rhombohedral C3 Ge4 Nb1 Si6 in R3m; SOGGA; theoretical band gap 0.00 eV
monoclinic indium gallium tin oxide (In2Ga2SnO8) in C2/m; GW (G₀W₀@r²SCAN); theoretical band gap 3.21 eV
PdPtB in Pmn21; DFT-HSE06; theoretical band gap 0.00 eV
K4AuCuAsP in Cm, at 2 GPa; DFT-HSE06; theoretical band gap 1.72 eV
hexagonal gold copper iron oxide (AuCuFe2O4) in P-6m2; PBEsol+DMFT; theoretical band gap 2.20 eV
orthorhombic tantalum molybdenum sulfide (TaMo3S8) in Imm2, 3 GPa; optB88-vdW; theoretical band gap 0.00 eV
TiTaCu5Pt in Pmm2, -3.6% biaxial strain in the (001) plane; HISS; theoretical band gap 0.00 eV
hexagonal intermetallic HoFe3Cu2 in P6/mmm; DFT-r2SCAN; theoretical band gap 0.00 eV
orthorhombic scandium germanide (ScGe2) in Cmcm, sheared by +2.25% between the [100] and [001] axes; DFT-HSE06; theoretical band gap 0.00 eV; vs observed: unstrained ScGe2 (Cmcm): band gap 0 eV (a metal, no gap)
tetragonal ordered LaIr2Ge0.5Si1.5 in P-4m2, ε_biax = -3.6% in the (001) plane; N12; theoretical band gap 0.00 eV
orthorhombic Cl3 Cs2 F2 Zn1 in Amm2; DFT-PBEsol; theoretical band gap 0.00 eV
Cu3AgTiTe4 in I222, -2.4% biaxial strain in the (001) plane, other dimensions held; ωB97X; theoretical band gap 5.36 eV
hexagonal Mo1 S2 Te2 Ti1 in P-6m2, ε_biax = +0.75% in the (0001) plane; r²SCAN+rVV10; theoretical band gap 0.00 eV
monoclinic C8H8I4 in P2_1/c, at the lattice parameters of C8H8Br4; HSE06+D3; theoretical band gap 3.42 eV
tetragonal barium manganese nickel arsenide (BaMnNiAs2) in I-4m2, UUD spin structure; DFT-HSE06; theoretical band gap 0.00 eV
tetragonal Ag1 Ba1 Hf1 Na1 S4 in P-42c; DSH; theoretical band gap 3.35 eV